Calculated properties

BiIn4Ni4Sb3 [P-43m, cubic] was studied in AM05, where its formation energy per atom equals -0.1 eV/atom.
white tin (Sn) (+0.8% equibiaxial strain in (100)) was studied in r²SCAN, where its volume equals 28 Å^3/atom. Experiment gives unstrained Sn (I41/amd) a volume of 27.06 Å³/atom (298 K, diffraction).